Calculated properties

NiPt(BO3)2 [R-3]
functional: r2SCAN+U
dE_g/dP: 14.4 meV/GPa
calculated volumetric deformation potential of the energy gap: -2.61 eV
calculated slope of the minimum direct gap vs. ln(V/V_0): -2.24 eV
d ln M/d ln V: -0.04
K: 181 GPa

suolunite (Ca2Si2O5(OH)2·H2O) [Fdd2]
functional: DFT (r2SCAN)
dE_g/dP: 98.4 meV/GPa
calculated volumetric deformation potential of the energy gap: -6.31 eV
calculated slope of the minimum direct gap vs. ln(V/V_0): -6.31 eV
K: 64.1 GPa

Hf3GeO8 [I-42m]
functional: DFT (r2SCAN)
dE_g/dP: 7.0 meV/GPa
calculated volumetric deformation potential of the energy gap: -1.59 eV
calculated slope of the minimum direct gap vs. ln(V/V_0): -3.27 eV
K: 227 GPa

La2Cu2O5 [P42/m]
functional: DFT (r2SCAN)
dE_g/dP: 1.4 meV/GPa
calculated volumetric deformation potential of the energy gap: -0.20 eV
calculated slope of the minimum direct gap vs. ln(V/V_0): -0.19 eV
d ln M/d ln V: 0.11
K: 139 GPa

delafossite CuCoO2 [R-3m]
functional: r2SCAN+U
dE_g/dP: 7.6 meV/GPa
calculated volumetric deformation potential of the energy gap: -1.48 eV
calculated slope of the minimum direct gap vs. ln(V/V_0): -3.05 eV
K: 194 GPa

ScIn3F6 [Fmmm]
functional: DFT (r2SCAN)
dE_g/dP: -236 meV/GPa
calculated volumetric deformation potential of the energy gap: 7.42 eV
calculated slope of the minimum direct gap vs. ln(V/V_0): 7.50 eV
K: 31.5 GPa

Cu3TaTe3S [R3m]
functional: r2SCAN+rVV10
dE_g/dP: -36.7 meV/GPa
calculated volumetric deformation potential of the energy gap: 1.46 eV
calculated slope of the minimum direct gap vs. ln(V/V_0): 1.92 eV
K: 39.9 GPa

CuMoTeO6 [P-421m]
functional: r2SCAN+rVV10
dE_g/dP: -6.5 meV/GPa
calculated volumetric deformation potential of the energy gap: 0.42 eV
calculated slope of the minimum direct gap vs. ln(V/V_0): 0.28 eV
d ln M/d ln V: 0.03
K: 65.0 GPa

Sr4SiAs4 [P-43n]
functional: r2SCAN+rVV10
dE_g/dP: -22.4 meV/GPa
calculated volumetric deformation potential of the energy gap: 1.09 eV
calculated slope of the minimum direct gap vs. ln(V/V_0): 1.09 eV
K: 48.9 GPa

BaDy2NiO5 [Immm]
functional: r2SCAN+U
remark: 4f levels left out; 4f moments left out
dE_g/dP: -28.9 meV/GPa
calculated volumetric deformation potential of the energy gap: 4.26 eV
calculated slope of the minimum direct gap vs. ln(V/V_0): 3.32 eV
d ln M/d ln V: 0.04
K: 147 GPa

In7S10 [R32]
functional: r2SCAN+rVV10
dE_g/dP: 5.1 meV/GPa
calculated volumetric deformation potential of the energy gap: -0.10 eV
calculated slope of the minimum direct gap vs. ln(V/V_0): -0.11 eV
K: 20.5 GPa

SrBiMnFeO6 [R3]
functional: r2SCAN+U
dE_g/dP: 29.6 meV/GPa
calculated volumetric deformation potential of the energy gap: -4.57 eV
calculated slope of the minimum direct gap vs. ln(V/V_0): -4.82 eV
d ln M/d ln V: 0.12
K: 154 GPa

bixbyite ytterbia
functional: DFT (r2SCAN)
dE_g/dP: 0.5 meV/GPa
calculated volumetric deformation potential of the energy gap: -0.08 eV
calculated slope of the minimum direct gap vs. ln(V/V_0): -0.26 eV
d ln M/d ln V: -0.03
K: 156 GPa
experiment: bulk modulus = 155 GPa (polycrystal, compiled measured moduli)

MnPS3 (manganese phosphorus trisulfide) [P-31m]
functional: r2SCAN+rVV10
dE_g/dP: -90.9 meV/GPa
calculated volumetric deformation potential of the energy gap: 2.20 eV
calculated slope of the minimum direct gap vs. ln(V/V_0): 2.09 eV
d ln M/d ln V: 0.08
K: 24.2 GPa

Cu3PSe3S [Cm]
functional: DFT (r2SCAN)
dE_g/dP: 20.1 meV/GPa
calculated volumetric deformation potential of the energy gap: -1.53 eV
calculated slope of the minimum direct gap vs. ln(V/V_0): -3.51 eV
K: 76.0 GPa

BaCa2(AsO4)2 [R-3]
functional: DFT (r2SCAN)
dE_g/dP: 62.0 meV/GPa
calculated volumetric deformation potential of the energy gap: -5.46 eV
K: 88.1 GPa